First-principles data

At the rev-vdW-DF2 level, WMo3Te8 (space group #25) shows a volume per atom of 25 A^3/atom.
At the CHGNet 0.3.0 (machine-learned potential) level, CdZnTe2 (space group #156) (biaxially strained by +1.5% in the (0001) plane) shows a volume per atom of 33 A^3/atom.
At the PET-OMat-S (machine-learned potential) level, pyrophanite (MnTiO3) shows a volume per atom of 11 A^3/atom. In experiments on MnTiO3 (R-3), the volume is 10.89 Å³/atom (diffraction).
According to DFT-LDA, PtInAl (space group #216) has a volume per atom of 19 A^3/atom.
At the PET-OMat-S (machine-learned potential) level, TiSiC2 (space group #156) (biaxially strained by -1.5% in the (0001) plane) shows a volume per atom of 12 A^3/atom.
At the GGA-PBEsol level, In3SbAs2 (space group #156) shows a volume per atom of 30 A^3/atom.
According to GGA-PBEsol, Ni3Au3InSn (space group Pmm2) has a volume per atom of 17 A^3/atom.
At the GFN1-xTB (tight binding) level, Sn2Ge5Si (space group #156) (uniaxial [0001] strain of +0.75%) shows a volume per atom of 26 A^3/atom.
At the rev-vdW-DF2 level, ZnSnPAs (space group #25) (uniaxial [010] strain of +1%) shows a volume per atom of 25 A^3/atom.
According to GGA-PBEsol, InAl3 (space group #65) has a volume per atom of 19 A^3/atom.
At the GGA-PBEsol level, AgCoO2 (space group #166) (uniaxial [0001] strain of -0.75%) shows a volume per atom of 11 A^3/atom.
According to SevenNet-0 (machine-learned potential), AuCd-type MoIr (uniaxial [010] strain of +1%) has a volume per atom of 15 A^3/atom. In experiments on unstrained MoIr (Pmma), the volume is 14.64 Å³/atom (diffraction).
According to GGA-PBE, Mg3ZnSe4 (space group #65) has a volume per atom of 21 A^3/atom.
According to r²SCAN+D3(BJ), TaReS2Te2 (space group #187) has a volume per atom of 21 A^3/atom.
At the PET-OMat-S (machine-learned potential) level, VO2 (space group #139) shows a volume per atom of 25 A^3/atom. In experiments on VO2 (P21/c), the volume is 9.84 Å³/atom (diffraction).
According to GGA-PBE, CuAl2-type Zr2Ni (biaxially strained by -0.8% in the (001) plane) has a volume per atom of 18 A^3/atom. Measurements on unstrained Zr2Ni (I4/mcm) find a volume of 18.32 Å³/atom (diffraction).